First-principles data

Within HSE06+D3(BJ), Zr₂SnS₅Se (P3m1) (pressurized to 1 GPa) (remark: without LO-TO splitting) is found to have an ω_max(Γ) of 376 cm⁻¹.
Within DFT (PBEsol), In₂Ga₄AsP₃Sb₂ (C2) (remark: without LO-TO splitting) is found to have an ω_max(Γ) of 326 cm⁻¹.
CaPbWO₆ (P312) was studied in DFT (PBEsol) (remark: without LO-TO splitting), where its ω_max(Γ) equals 751 cm⁻¹.
Within DFT (PBEsol), Zn3MoN4 (Pmn21) (-1% biaxial strain in the (001) plane) (remark: without LO-TO splitting) is found to have an ω_max(Γ) of 843 cm⁻¹.
Within DFT (PBEsol), CaIn2O4 (Fd-3m) (on the lattice of CaY2O4) (remark: without LO-TO splitting) is found to have an ω_max(Γ) of 517 cm⁻¹.
In₅GaP₄As₂ (P3m1) was studied in DFT (r2SCAN) (remark: without LO-TO splitting), where its ω_max(Γ) equals 358 cm⁻¹.
Within DFT (r2SCAN), Zr₂VFe₃ (R-3m) (pressurized to 4 GPa) (remark: doubtful; without LO-TO splitting) is found to have an ω_max(Γ) of 336 cm⁻¹.
Within DFT (PBEsol), InGa₃Al₂N₆ (P-4m2) (remark: without LO-TO splitting) is found to have an ω_max(Γ) of 767 cm⁻¹.
Within B3LYP, Ca3SeC3 (P-6m2) (-2.25% uniaxial strain along [0001]) (remark: without LO-TO splitting) is found to have an ω_max(Γ) of 1750 cm⁻¹.
TaCo2B4 (Immm) was studied in DFT (PBEsol) (remark: without LO-TO splitting), where its ω_max(Γ) equals 823 cm⁻¹.
ReTiB₂ (Amm2) was studied in DFT (r2SCAN) (remark: without LO-TO splitting), where its ω_max(Γ) equals 690 cm⁻¹.
Cd₂HgSeTe₂ (Cm) was studied in PET-MAD-S 1.6 (machine-learned potential) (remark: without LO-TO splitting), where its ω_max(Γ) equals 169 cm⁻¹.
Within DFT (PBEsol), FeB-type titanium monosilicide (Pnma) (remark: without LO-TO splitting) is found to have an ω_max(Γ) of 465 cm⁻¹.
Cd2Zn (C2/m) was studied in hybrid DFT (HSE06) (remark: without LO-TO splitting), where its ω_max(Γ) equals 153 cm⁻¹.
Zr₂AuCd (P4mm) was studied in SevenNet-0 (machine-learned potential) (remark: without LO-TO splitting), where its ω_max(Γ) equals 163 cm⁻¹.
ScAlN₂ (P-4m2) (-2% equibiaxial strain in (001)) was studied in DFT (PBEsol) (remark: without LO-TO splitting), where its ω_max(Γ) equals 678 cm⁻¹.
Within PET-OMat-S (machine-learned potential), In₅N₂As₃ (I-4m2) (remark: without LO-TO splitting) is found to have an ω_max(Γ) of 425 cm⁻¹.
Cs₂NaRhF₆ (Fm-3m) (+1.5% equibiaxial strain in (001)) was studied in DFT (r2SCAN) (remark: without LO-TO splitting), where its ω_max(Γ) equals 507 cm⁻¹.
Within SevenNet-0 (machine-learned potential), CeAg₂Cd (Fm-3m) (in the CeAg₂In lattice) (remark: without LO-TO splitting) is found to have an ω_max(Γ) of 95 cm⁻¹.
Rb₂Pt (Fm-3m) was studied in DFT (PBEsol) (remark: without LO-TO splitting), where its ω_max(Γ) equals 78 cm⁻¹.
wurtzite GaN (P63mc) (+2.25% shear strain between [1-100] and [11-20]) was studied in Stillinger-Weber (force field) (remark: without LO-TO splitting), where its ω_max(Γ) equals 867 cm⁻¹. As measured, unstrained GaN (P63mc) has a highest zone-centre phonon of 692 cm⁻¹ (300 K, inelastic x-ray scattering).
Within PET-OMat-S (machine-learned potential), MgSc₂Ag (Fm-3m) (remark: without LO-TO splitting) is found to have an ω_max(Γ) of 256 cm⁻¹.
magnesium metasilicate (Ibam) was studied in PET-OMat-S (machine-learned potential) (remark: without LO-TO splitting), where its ω_max(Γ) equals 1085 cm⁻¹. Measurements on MgSiO3 (R-3) find a highest zone-centre phonon of 802 cm⁻¹ (powder, 293 K, Raman spectroscopy).
Within DFT (r2SCAN), InBiO2 (P63/mmc) (-3.6% biaxial strain in the (11-20) plane, other dimensions held) (remark: without LO-TO splitting) is found to have an ω_max(Γ) of 601 cm⁻¹.